Computed values

| crystal | space group | case | theory | remark | result | experimental value |
|---|---|---|---|---|---|---|
| IrRhCo2 | R-3m | - | PBE | - | Drude plasma energy (along c) 6.450 eV; resistivity times mean free path, ρλ (mean over directions) 4.429 10⁻¹⁶ Ω m²; resistivity times mean free path, ρλ (in the basal plane) 4.254 10⁻¹⁶ Ω m²; resistivity times mean free path, ρλ (along c) 4.825 10⁻¹⁶ Ω m² | - |
| tetragonal HgInNaGd | P4/nmm | - | PBE | - | density 7.875 g/cm³; mean distance to the nearest neighbour 3.217 Å; lattice constant a 5.259 Å; lattice constant c 7.558 Å; mean distance from the Gd site to its 14 nearest neighbours 3.453 Å | - |
| NbNO | I41md | -1.5% biaxial strain in the (001) plane | AM05 | - | energy relative to the unstrained cell 6.311 meV/atom; mean in-plane stress, positive in tension -4.868 GPa | - |
| hcp lanthanum metal | - | -0.8% biaxial strain in the (0001) plane | PET-OMat-S (machine-learned potential) | - | volume 37.2 Å³ per atom | unstrained La (Fm-3m): volume 37.03 Å³/atom (diffraction) |
| cubic Ga₄As | P4̄3m | - | rev-vdW-DF2 | - | density of states within about 0.2 eV of the Fermi level 0.383 states/eV per atom | - |
| orthorhombic Ni₇Nd₂P₄ | Pmn2₁ | - | PBE | - | energy of formation -0.86 eV per atom | - |
| GeSe | Ibam | - | rev-vdW-DF2 | - | calculated band gap 0.00 eV | GeSe (orthorhombic, Pnma): band gap 1.16 eV |
| orthorhombic Sn₂CuAg₅ | Pmm2 | - | LDA | - | density of states within about 0.2 eV of the Fermi level 0.293 states/eV per atom | - |
| rhombohedral CdAlInO₄ | R3m | on the lattice of InAlZnO4 | PBE | - | mean distance to the nearest neighbour 1.944 Å; mean distance from the Cd site to its 4 nearest neighbours 2.103 Å | - |
| Mo4S4SeTe3 | Pm | +1% biaxial strain in the (001) plane, other dimensions held | PBE+D3(BJ) | - | mean electron mass 0.69 electron masses | - |
| orthorhombic CoPtGeSi | Pmc2₁ | -4.5% uniaxial strain along [100] | PBE | - | lattice constant a 3.319 Å; lattice constant b 6.216 Å; lattice constant c 5.487 Å; density 10.41 g/cm³; mean distance to the nearest neighbour 2.330 Å; shortest distance from Ge to its first shell of neighbours 2.364 Å | - |
| rhombohedral ordered HgSe₀.₅Te₀.₅ | R3m | - | Stillinger-Weber (force field) | - | volume 30.8 Å³ per atom | - |
| half-Heusler yttrium platinum bismuth | - | - | RPBE | - | lowest optical phonon at the zone centre (negative if imaginary) 104.2 cm⁻¹ | - |
| rhombohedral ordered Hf₀.₆Zr₀.₄N | R3̄m | - | PBEsol | - | density of states within about 0.2 eV of the Fermi level 0.327 states/eV per atom | - |
| trigonal GaInCu₂O₄ | P3̄m1 | - | PBE | - | calculated smallest direct gap 0.925 eV | - |
| cubic ordered Sc₀.₂₅Al₀.₇₅N | P4̄3m | - | LDA | - | volume 11.0 Å³ per atom | - |
| rhombohedral AgCo | R3̄m | +0.75% uniaxial strain along [0001] | EAM (force field) | - | volume 14.3 Å³ per atom | - |
| rhombohedral Ga₂AlSc₂N₅ | R3m | - | PBEsol | - | hole mass (harmonic mean over directions) 0.659 m_e | - |
| ZnGeN2 | R-3m | - | PBE | - | elastic Debye temperature 616.8 K | - |
| Bi₃SbTe₆ | - | atomically thin sheet | HSE06@PBE | - | electron affinity 4.27 eV | - |
| CoAuC4 | R-3m | on the lattice of CoNiC4 | r2SCAN | - | density of states within about 0.2 eV of the Fermi level 0.204 states/eV per atom | - |
| orthorhombic GaNi₂PO₆ | Cmcm | - | PBE+U | - | largest spin moment on one atom 1.810 μB | - |
| rhombohedral SnCuTeSe | R3m | - | PET-OMat-S (machine-learned potential) | without LO-TO splitting | top optical phonon 149 cm⁻¹ | - |
| rock-salt silver(I) chloride | - | - | r2SCAN+D3(BJ) | without LO-TO splitting | top optical phonon 129 cm⁻¹ | highest zone-centre phonon 119 cm⁻¹ (25 K, far-infrared reflection) |
| Mo3ReS8 | Imm2 | - | PBE+D3(BJ) | - | volume 17.2 Å³ per atom | - |
| full-Heusler FeCo₂Ge | - | - | PBE | - | density 8.668 g/cm³; mean distance to the nearest neighbour 2.484 Å; lattice constant a 5.736 Å; mean distance from the Ge site to its 8 nearest neighbours 2.484 Å | a = 5.738 Å (Heusler) |
| orthorhombic ordered Si₀.₅Ge₀.₅ | Pmma | - | PET-MAD-S 1.6 (machine-learned potential) | - | lowest optical phonon at the zone centre (negative if imaginary) 111.1 cm⁻¹ | - |
| CaCr7O12 | Im-3 | - | PBE+U | - | energy of formation -2.28 eV per atom | - |
| trigonal SnNbS₂Se₂ | P3m1 | - | r2SCAN | - | density of states within about 0.2 eV of the Fermi level 0.389 states/eV per atom | - |
| trigonal LiBS₂ (lithium metathioborate) | P3m1 | - | PBE0@PBE | - | calculated smallest direct gap 3.102 eV | - |
| orthorhombic Pb₂ZrTiO₆ (lead zirconate titanate 50/50) | Amm2 | -1% uniaxial strain along [100] | SevenNet-l3i5 (machine-learned potential) | - | volume 14.6 Å³ per atom | - |
| orthorhombic HfSi₂O₆ | C222 | +2.4% shear strain between [100] and [001] | PBEsol | - | energy relative to the unstrained cell 0.471 meV/atom; shear stress 0.375 GPa | - |